Computed values

Q: What does r2SCAN meta-GGA give for the (0001) surface of Te in P3121 (6.0 Å film)?
A: The theoretical energy gap is 0.3 eV.
Experimentally, Te (P3121) has a band gap of 0.34 eV (at 10 K, by optical absorption, on a single crystal).

Task: estimate the GGA-PBEsol result for P incorporated on the B sublattice (P_B) in YRu₃B₂ in P6/mmm, No. 191 (25% P-doped).
Answer: density of states within about 0.4 eV of the Fermi energy 0.543 states/eV per atom

Task: estimate the PBE+D3 result for the (100) surface of AgLiS in Cmcm, No. 63 (9.0 Å thick film) (remark: doubtful: it includes the strain energy of another functional's geometry).
Answer: γ_surf 0.6 J m-2

Task: estimate the HSEsol result for As substituting for Ge (site 1 of 2) in Si3Ge2Sn in P3m1 (12.5% As).
Answer: theoretical electronic gap between occupied and empty levels 0.000 eV

Task: estimate the r2SCAN meta-GGA result for CsCl-type LiHg in Pm3̄m, No. 221.
Answer: density of states within about 0.4 eV of the Fermi energy 0.298 states/eV per atom

Task: estimate the GGA-PBEsol result for N incorporated on the O sublattice (N_O) (next to 2 Ge and 1 Si) in GeSiO₄ in Cmmm, No. 65 (12.5% N doping, -1% biaxial strain in the (001) plane ({001} in the parent tetragonal cell)).
Answer: lattice parameter a 6.001 Å, cell parameter along the b axis 6.067 Å, cell length c 2.826 Å, ⟨d⟩ from the doped site to its 3 NNs 1.849 Å and relative change in volume per atom 0.869 %

Task: estimate the rev-vdW-DF2 result for an atomically thin sheet of HfZr₂TiSe₈ in P2/m, No. 10 (2 layers thick).
Answer: EA 5.5 eV

Q: What does GGA-PBE give for O incorporated on the N sublattice (O_N) (site 1 of 4) in GaAl₃N₄ in Pm, No. 6 (1/16 substitution)?
A: The lattice parameter a is 5.101 Å, the cell parameter along the b axis is 3.145 Å, the cell length c is 5.500 Å, the ⟨d⟩ from the doped site to its 4 NNs is 2.025 Å and the relative change in volume per atom is 1.054 %.

Task: estimate the HSE06 hybrid DFT result for the (112̄0) surface of ZnHgSSe in P3m1, No. 156 (8.3 Å thick film).
Answer: theoretical energy gap 2.2 eV

Task: estimate the HSE06 hybrid DFT result for an atomically thin sheet of LaYGeI₂ in R3m, No. 160 (1-layer-thick film).
Answer: theoretical energy gap 0.7 eV

Q: What does PBE0@PBE give for the (101̄0) surface of ZnO (11.4 Å thick film)?
A: The EA is 4.5 eV.
Experimentally, it has an electron affinity of 4.6 eV ((10-10) face).

Q: What does GGA-PBEsol give for NbH in I4/mmm, No. 139?
A: The average volume per atom is 10 Å3/atom.